| Crystal | Space group | System | Functional | Remark | Result | experiment |
|---|---|---|---|---|---|---|
| Ta7Mo | R-3m | +3.6% uniaxial strain along [1-100] | PET-OMat-S (machine-learned potential) | - | total energy per atom referenced to zero strain 7.354 meV/atom; uniaxial stress (tension positive) 3.856 GPa | - |
| LuFeC$_{2}$ (lutetium iron carbide) | P4/nmm | - | DFT (PBEsol) | - | a-axis length 3.402 Å; unit-cell parameter c 7.324 Å; density 9.986 g cm⁻³; average nearest-neighbour interatomic distance 1.800 Å | - |
| MoCu | Pm-3m | - | HISS | - | mean density of states in a window of roughly ±0.2 eV centred on E$_{F}$ 0.756 states/eV per atom; average Fermi velocity 5.745 10⁵ m/s | - |
| PbCd$_{2}$SnSe$_{4}$ (lead cadmium tin selenide) | Pmmm | - | DFT (PBEsol) | - | mean density of states in a window of roughly ±0.4 eV centred on E$_{F}$ 0.177 states/eV per atom | - |
| Y$_{2}$FeC (yttrium iron carbide) | Immm | spins alternating (110) planes | GAM | - | net magnetic moment μ 0.00 μB/atom | - |
| TiCuGa$_{2}$ intermetallic | Cmcm | - | HSE12 | - | calculated energy band gap 0.00 eV | - |
| SiSb | R3m | - | optB88-vdW | - | calculated energy band gap 0.00 eV | - |
| MgHgZn$_{3}$Se$_{5}$ (magnesium mercury zinc selenide) | Imm2 | - | DFT (PBEsol) | - | hole conductivity effective mass (directional harmonic mean) 0.246 m_e | - |
| L12 FePt$_{3}$ | - | +1.6% biaxial strain in the (001) plane | DFT (PBEsol) | not the ground state | average volume per atom 14.5 Å³ per atom | unstrained FePt3 (Pm-3m): volume 14.42 Å³/atom (diffraction) |
| Ni$_{2}$Ge (nickel germanide) | P$\bar{6}$2m | - | r²SCAN-L | - | calculated energy band gap 0.00 eV | - |
| Si$_{2}$H$_{6}$O$_{2}$S | Cmcm | - | optB88-vdW | - | hole conductivity effective mass (directional harmonic mean) 1.915 m_e | - |
| MgZrO$_{3}$ (magnesium zirconium oxide) | Amm2 | - | HSE06+BSE | - | median photon energy of the optical transitions 7.569 eV | - |